First-principles data

SnSi5 (Imm2), Al substituting for Si (next to 4 Si), 4% Al | r2SCAN (remark: doubtful: the k-points may have missed a band edge, or a crossing of bands) | calculated widest gap near the Fermi level: 0.588 eV
BaSrRh4Ge4 (C2/m) | PBEsol | energy of formation: -0.78 eV per atom
(11-20)-oriented AuCuSn2 surface (P-3m1, No. 164), 6.3 Å thin film | SevenNet-0 (machine-learned potential) | surface energy: 0.49 J/m²
Li7Mg (Im-3m, No. 229) | PBEsol | density: 0.756 g/cm³ | mean distance to the nearest neighbour: 2.962 Å | lattice constant a: 6.841 Å | mean distance from Li to its 8 nearest neighbours: 2.962 Å | mean distance from Mg to its 8 nearest neighbours: 2.962 Å
ordered Sn0.125Si0.875C (F-43m, No. 216) | RPBE | hole mass (harmonic mean over directions): 0.675 m_e
CaHg (Cmmm, No. 65), neutral Ca-on-Hg antisite (CaHg), in-plane strain: +1% biaxial, plane: (110), cell size: 32 atoms, μ_Hg at the Hg-rich limit | PBE+D3(BJ) (remark: doubtful: it includes the strain energy of another functional's geometry) | defect formation energy: 2.77 eV
Al4N3P (Pm, No. 6), Si-for-N substitution (SiN) (site 1 of 3), ε_biaxial = +1.5%, strain plane (001) in the ordered-cell basis, doping level 1/12 | RPBE (remark: doubtful: the moment doesn't fit the electron count, so bands are partly filled on this k-mesh) | net spin moment of the cell: 0.625 μB | largest spin moment on one atom: 0.078 μB
alpha-Zr, neutral vacancy (VZr), supercell of 36 atoms | PBEsol | mean outward shift of the defect site's first shell of neighbours: -0.024 Å | largest shift of a host atom: 0.042 Å
β-InSe | PBE+D3(BJ) | calculated widest gap near the Fermi level: 0.438 eV | calculated gap between filled and empty levels: 0.438 eV [experimental value: band gap 1.28 eV]
Au2As2P (C2/m) | r2SCAN | mean distance from P to its 3 nearest neighbours: 2.314 Å | mean distance from As to its 3 nearest neighbours: 2.404 Å
(100)-oriented α-cristobalite-like CO2 surface (P41212, No. 92), 10.2 Å thin film | HSE03 | calculated smallest direct gap: 6.990 eV
ordered SrSe0.5S0.5 (P4/nmm, No. 129) | PBE | lattice constant a: 4.376 Å | lattice constant c: 24.71 Å
(10-10)-oriented hexagonal-diamond Ge surface, 13.9-Å-thick slab passivated with hydrogen | LDA | surface energy relative to the bulk and H2 molecules: 0.175 J/m²
Cs3P2Cl9 (P-3m1, No. 164), As-for-P substitution (AsP), 1 in every 4 substituted | HSE06@PBE | calculated widest gap near the Fermi level: 2.999 eV | calculated gap between filled and empty levels: 2.999 eV
rock-salt YN (Fm-3m), (110) surface, 3.5 Å film | PBEsol | electron affinity: 1.89 eV
WSTe (P3m1), As substituting for Te (site 1 of 4), 1 in 12 | PBE (remark: doubtful: it includes the strain energy of another functional's geometry) | substitution energy: 0.15 eV
ordered Hf0.5Zr0.5 (P-6m2, No. 187), neutral vacancy on the Zr sublattice (VZr), supercell of 36 atoms | r2SCAN | density of states within about 0.4 eV of the Fermi level: 0.876 states/eV per atom
W3MoSe6Te2 (Pmm2, No. 25), P-for-Se substitution (PSe) (site 3 of 3), 1 in every 12 substituted | PBE+D3(BJ) | lattice constant a: 3.329 Å | lattice constant b: 12.99 Å | lattice constant c: 5.758 Å | mean distance from the doped site to its 3 nearest neighbours: 2.405 Å | change in volume per atom: -1.215 %
zeta′-Au5Sn, neutral Sn-on-Au antisite (SnAu) (next to 9 Au and 3 Sn), 24-atom host supercell, Au-rich regime | SCAN (remark: doubtful: it includes the strain energy of another functional's geometry) | defect formation energy: 0.49 eV
ordered Hf0.5Zr0.5S2, atomically thin sheet | HSE06@PBE | ionization potential: 6.89 eV
InBNSb (R3m), (11-20) surface, 3.6 Å film | PBEsol | mean distance to the nearest neighbour: 1.782 Å | distance between the film's outermost nuclei: 2.623 Å | shortest distance between two atoms: 1.381 Å
(110)-oriented PtPdGeSi surface (Pmc21, No. 26), 9.3 Å thin film | vdW-DF-C09 (remark: doubtful: it includes the strain energy of another functional's geometry) | surface energy: 1.46 J/m²
Ge2Si3C3Sn2 (R3m, No. 160) | PET-MAD-S 1.6 (machine-learned potential) | energy of formation: 0.46 eV per atom
(100)-oriented ordered Ga0.2Al0.8P surface (Imm2, No. 44), 7.8 Å thin film | r2SCAN+rVV10 | electron affinity: 4.23 eV